First-principles data

Within HSE, Hg₃BeSe₂Te₂ (Cmm2) is found to have a calculated direct band gap of 0.846 eV and a harmonic mean of the directional hole effective masses of 0.669 m₀.
As measured, In2O3 (Ia-3) has an optical gap of 3.75 eV (direct, undoped). In₂O₃ (P6₃/mmc) was studied in r2SCAN0, where its calculated direct band gap equals 3.690 eV.
In experiments on Mg0.5Zn0.5O (alloy, P63mc), the band gap is 4.5 eV (film). Within WC, ordered Mg₀.₅Zn₀.₅O (Cmmm) (+1% biaxial strain parallel to (001), zero out-of-plane strain) is found to have a calculated direct band gap of 1.990 eV.
Within RS-DDH, W₃S₅Se (P3m1) is found to have a calculated direct band gap of 1.755 eV.